Calculated properties

1. magnesium iron cobalt carbide (Mg₆FeCoC₈) (P-1): HSE06 net moment 0.2 μB per atom
2. TaPdHg2 (P4/mmm), on the lattice of ZrPdHg2: PBEsol density of states within about 0.2 eV of the Fermi level 1.065 states/eV per atom
3. AgZnAlSe3 (Cm), Cm order with 57% unlike pairs: HSE06 calculated band gap 1.6 eV
4. intermetallic CrPd₂Rh (P4/mmm): PET-OMat-S (machine-learned potential) lowest optical phonon at the zone centre (negative if imaginary) 142.5 cm⁻¹
5. intermetallic Fe₄Pt₃Ni (Pmmm): EAM (force field) volume 12 Å³ per atom
6. MgMnIrPt (F-43m): LDA (remark: not the ground state) net moment 1.0 μB per atom
7. intermetallic NiCuAl₂ (P4/mmm), (001)-plane biaxial strain: +1%: PBEsol (remark: doubtful) mean in-plane stress, positive in tension 1.313 GPa
8. UCo2 (Fd-3m): PBEsol volume 13 Å³ per atom [measured: volume 14.16 Å³/atom (diffraction)]
9. Au5Sn (R32), +1.5% biaxial strain in the (0001) plane: r²SCAN lattice constant a 5.207 Å, lattice constant c 14.26 Å, density 16.42 g/cm³, mean distance to the nearest neighbour 2.921 Å, shortest distance from Au to its first shell of neighbours 2.914 Å, longest distance from Au to its first shell of neighbours 3.036 Å [measured: unstrained Au5Sn (ζ', R32): density 16300 kg/m³; unstrained Au5Sn (R32): a = 5.092, c = 14.333 Å (diffraction)]
10. AgCuCdSiS4 (I-4): PBEsol volume 20 Å³ per atom
11. strontium magnesium iron oxide (Sr₃MgFe₂O₉) (P3m1): PET-OMat-S (machine-learned potential) lowest optical phonon at the zone centre (negative if imaginary) 84.16 cm⁻¹
12. Ti5WV4 (P4/mmm), at 4 GPa: r²SCAN density of states within about 0.2 eV of the Fermi level 1.919 states/eV per atom
13. AsCl₃ (R-3): rev-vdW-DF2 lowest optical phonon at the zone centre (negative if imaginary) 52.82 cm⁻¹
14. HfPd2O6 (P-31m): mBEEF hole mass (harmonic mean over directions) 1.473 m_e
15. CHP5O3 (Cc): r²SCAN mean electron mass 0.85 electron masses
16. HfSnSeTe3 (Pm): rVV10 (remark: without LO-TO splitting) top optical phonon 192 cm⁻¹
17. normal spinel MgAl₂O₄, uniaxially strained by +0.75% along [111]: DSH calculated smallest direct gap 8.955 eV, median energy of the optical transitions 16.80 eV
18. lanthanum gold oxide (LaAu₃O₄) (Pm-3n): AM05 volume 14 Å³ per atom
19. rubidium scandium telluride (RbScTe₂) (P6₃/mmc): mTASK mean electron mass 0.72 electron masses
20. MgLa₂SiO₆ (R-3): LDA hole mass (harmonic mean over directions) 1.759 m_e
21. beryllium mercury magnesium sulfide (BeHgMgS₃) (Imm2): LDA mean electron mass 0.19 electron masses
22. intermetallic ZrAuAl (Imma): PBEsol (remark: doubtful: the average over energy may be far from the value at the Fermi level itself, and can even change the other way) density of states within about 0.2 eV of the Fermi level 1.134 states/eV per atom
23. Co3Ni4 (C2/m): PBEsol+SOC net moment 1.1 μB per atom
24. barium calcium manganese phosphide (BaCaMn₄P₄) (Pm): PBEsol+DMFT largest lasting moment of a d shell in the paramagnet 1.885 μB, largest instantaneous moment of a d shell 2.625 μB, mass enhancement of the quasiparticles 3.184